Calculated properties

1. SnNa₆Sb (space group P6̄m2): DFT (r2SCAN) density 2.61 g/cm³, energy above competing phases 32 meV/atom, cohesive energy 1.90 eV/atom, states at Fermi level 0.37 per eV per atom
2. TiGeO₄ (space group Cmmm): DFT (r2SCAN) energy of formation -2.56 eV/atom
3. PtGeS (space group P213): hybrid DFT (HSE06) calculated least direct gap 1.94 eV, density 9.83 g/cm³, energy above competing phases 19 meV/atom
4. SnPtS (space group Pca2₁): hybrid DFT (HSE06) calculated band gap 1.02 eV
5. MoRbO₃F (space group Cm): DFT (r2SCAN) net moment 0.00 μB/atom
6. Ni₆NbSc (space group Pmm2): DFT (r2SCAN) share of sunlight that a flat surface absorbs 39 %, plasmonic quality −ε1/ε2 at 800 nm 0.00, reflectance at 800 nm 59 %, transmittance of daylight through a film 10 nm thick 16 %
7. NdNbO4 (space group C2/c): hybrid DFT (HSE06) (remark: 4f levels left out) calculated band gap 5.29 eV
8. Ga₂CoMo₂B₂ (space group Cmmm): a learned potential, Reuss's bound at 300 K, on a structure that the potential relaxed and DFT didn't Reuss bulk modulus at 300 K by a learned potential 200.8 GPa
9. Al₂BaSi₂ (space group Cmcm): DFT (r2SCAN) net moment 0.00 μB/atom
10. HgSrS₂ (space group R3̄m): hybrid DFT (HSE06) calculated least direct gap 3.78 eV
11. MgCuS₄ (space group P2₁/c): DFT (r2SCAN) volume 17.9 Å³/atom
12. ReCo₂N₃ (space group P4/mmm): DFT (r2SCAN) density 9.75 g/cm³, cohesive energy 4.91 eV/atom, states at Fermi level 0.58 per eV per atom
13. Cs3Cd4As4 (space group Pmm2): r²SCAN, from the Fermi surface mean plasma frequency 1.98 eV
14. ordered In₀.₅Al₀.₅Sb (space group P4̄m2): a fit to the RPA's screening (on r²SCAN's bands) inverse range of the screening 1.12 Å⁻¹
15. KTeSe (space group I4̄2d): DFT (r2SCAN) density 3.73 g/cm³, energy above competing phases 19 meV/atom, cohesive energy 2.67 eV/atom
16. MgTi3ON3 (space group P4/mmm): DFT (r2SCAN) net moment 0.00 μB/atom
17. Bi₂CaK₄ (space group R3̄m): hybrid DFT (HSE06) calculated least direct gap 0.46 eV
18. CdLiCsS₂ (space group P3m1): DFT (r2SCAN) static permittivity 9.0
19. InNi₃As (space group Pbcm): PBEsol, Reuss's bound at 300 K Reuss bulk modulus at 300 K by PBEsol 148 GPa
20. Be₄NiTi (space group P6̄m2), pH: 7: a Pourbaix diagram (r²SCAN, with tabulated energies of ions and oxides) driving force to decompose in water at pH 7 and 1.23 V 5.65 eV per atom, share of its atoms other than O and H that dissolve or leave as gas at pH 7 and 1.23 V 17 %, volume of the solids with oxygen that it turns into at pH 7 and 1.23 V, over its own 1.4
21. CuAg3Al9 (space group I4mm), wavelength: 633, thickness: 10: r²SCAN+rVV10, from the optical spectrum plasma energy of the free electrons 7.33 eV
22. Sr2La2Sb3 (space group I-4): PBEsol, quasi-harmonic to first order mean linear thermal expansion from 300 to 1000 K by PBEsol 14.3 10⁻⁶/K, mean linear thermal expansion at 300 K by PBEsol 13.9 10⁻⁶/K, mean Grüneisen parameter at 300 K by PBEsol 1.51, thermal pressure coefficient at 300 K by PBEsol 1.90 MPa/K
23. LiTlS (space group Pnma): HSE06+D3 energy of formation -0.88 eV/atom
24. NaHS (space group R3m): DFT (r2SCAN) density 1.83 g/cm³, energy above competing phases -88 meV/atom, cohesive energy 2.93 eV/atom; vs experimental value: NaHS (R-3m): density 1.79 g/cm³ (given as specific gravity)